Calculated properties

formula & symmetry & system & functional & remark & result & experiment \\
\hline
In$_2$AgLiSe$_4$ & I$\bar{4}$, no. 82 & - & PBE0@PBE & - & calculated energy band gap 2.38 eV & - \\
Ta5Al2C3 & R-3m & - & PET-OMat-S (machine-learned potential) & - & elastic constant C$_{44}$ 149.9 GPa; polycrystalline Poisson's ratio ν (Hill average) 0.247; longitudinal wave speed c$_L$ in a polycrystal 5.582 km/s; polycrystalline transverse sound velocity 3.236 km/s; Debye temperature from elastic constants 444.8 K & - \\
BiLiGe$_2$O$_6$ & P4/mmm, no. 123 & at 6 gigapascals & r²SCAN & - & minimum optical phonon frequency ω$_{min}$ at the Γ point (imaginary modes negative) -218.0 cm⁻¹ & - \\
GaInLu$_2$O$_6$ & P$\bar{6}$m2, no. 187 & - & r²SCAN & - & calculated energy band gap 2.56 eV & - \\
SnGeSe$_2$ & Pmn2$_1$, no. 31 & +3.6% biaxial strain in (010), no Poisson relaxation & HSE06@PBE & - & calculated energy band gap 1.32 eV & - \\
Ru$_3$NbO$_8$ & R$\bar{3}$, no. 148 & -1.2% uniaxial strain parallel to [1$\bar{1}$00] & GGA-PBE & - & electronic density of states near the Fermi level (within about 0.4 eV) 0.675 states/eV per atom; E(ε) − E(0) 1.506 meV atom⁻¹; stress along the uniaxial loading direction (positive for tension) -3.719 GPa & - \\
Ag2CuAl & P3m1 & - & RPBE & - & formation energy -0.03 eV/atom & - \\
Al$_2$In$_4$B$_2$Sb$_3$As$_5$ & Pm, no. 6 & - & PET-OMAD-S+D3(BJ) (machine-learned potential) & - & bulk modulus B 66 GPa & - \\
h-boron nitride & P6$_3$/mmc, no. 194 & at 0.5 gigapascals & rev-vdW-DF2 & - & average volume per atom 8.8 Å3/atom & BN (P63/mmc) at ambient pressure: volume = 9.04 Å³/atom (diffraction) \\
In2Li2RbCs3Br12 & R3m & in the unit cell of Cs3RbLi2In2Cl12 & r²SCAN & - & average nearest-neighbor distance 2.801 Å; average distance from the Br site to its 2 nearest neighbors 2.611 Å & - \\
V$_2$HgCdO$_7$ & C2, no. 5 & - & LDA & - & CBM effective mass 1.30 mₑ & - \\
TaZrSiGe & Pmm2, no. 25 & - & PET-OMat-S (machine-learned potential) & - & shear modulus (VRH average) 40.74 GPa; VRH-averaged elastic modulus E 111.2 GPa; polycrystalline Poisson's ratio ν (Hill average) 0.364; longitudinal wave speed c$_L$ in a polycrystal 4.658 km/s; polycrystalline transverse sound velocity 2.152 km/s; Debye temperature from elastic constants 277.5 K & - \\
AlGa$_2$Sb$_3$ & Imm2, no. 44 & - & GGA-PBEsol & - & bulk modulus B 53 GPa & - \\
MoSnSe$_4$ & P2$_1$/m, no. 11 & - & PBE+D3(BJ) & - & average volume per atom 22.5 Å3/atom & - \\
Ge$_5$Si$_7$ & P3m1, no. 156 & - & PET-OMAD-S (machine-learned potential) & - & bulk modulus B 78 GPa & - \\
Ti$_3$HfO$_8$ & Cm, no. 8 & - & GGA-PBEsol & - & smallest first-neighbour distance of hafnium 1.983 Å; d$_{max}$ from Hf to its first coordination shell 2.201 Å & - \\
PbSnS2 & Cm & -4.5% biaxial strain in the (010) plane & GGA-PBE & - & average volume per atom 24.9 Å3/atom & - \\
cubic perovskite lead(II) zirconate & - & - & MACE-MPA-0 (machine-learned potential) & - & shear modulus (VRH average) 73.65 GPa; VRH-averaged elastic modulus E 191.6 GPa; elastic constant C$_{11}$ 296.3 GPa; elastic constant C$_{12}$ 92.47 GPa; elastic constant C$_{44}$ 59.13 GPa; polycrystalline Poisson's ratio ν (Hill average) 0.301 & C11 = 212.3 GPa (cubic perovskite, single crystal, paraelectric phase, about 151 K above the antiferroelectric transition, Brillouin light scattering), C44 = 62.6 GPa (cubic perovskite, single crystal, paraelectric phase, close to the antiferroelectric transition temperature, Brillouin light scattering) \\
rock salt lanthanum mononitride & - & - & PET-MAD-S 1.6 (machine-learned potential) & without LO-TO splitting & top zone-centre optical mode 151 cm⁻¹ & - \\
AlGa$_2$InSb$_4$ & Cm, no. 8 & - & GGA-PBEsol & - & cell length a 14.60 Å; lattice parameter b 4.399 Å; lattice parameter c 7.616 Å; density 5.300 g/cm³; average nearest-neighbor distance 2.666 Å; conventional unit cell angle β 100.0 degrees & - \\
Gd2O2Te & I4/mmm & on the lattice of La2O2Te & PBE0 & doubtful: the step to a band edge, which was taken from another method's bands, may not hold here & calculated energy band gap 2.85 eV & - \\
rock salt scandium(III) nitride & Fm$\bar{3}$m, no. 225 & at 15 gigapascals & rSCAN & - & average volume per atom 10.7 Å3/atom & ScN (Fm-3m) at ambient pressure: volume = 11.39 Å³/atom (diffraction) \\
Ru$_6$Ge$_2$Si & P$\bar{6}$, no. 174 & (0001) plane strained biaxially by +1% & PET-OMAD-S (machine-learned potential) & - & E(ε) − E(0) 3.137 meV atom⁻¹; avg. in-plane stress (+ = tension) 3.536 GPa & - \\
elemental sulfur (S) & P3$_2$21, no. 154 & - & r²SCAN & doubtful: it relaxed to a cell whose proportions differ from the given one's by over 8% & elastic constant C$_{33}$ 121.0 GPa; elastic constant C$_{44}$ 4.31 GPa; polycrystalline Poisson's ratio ν (Hill average) 0.272 & S (amorphous, glassy): Poisson's ratio = 0.379 (273 K) \\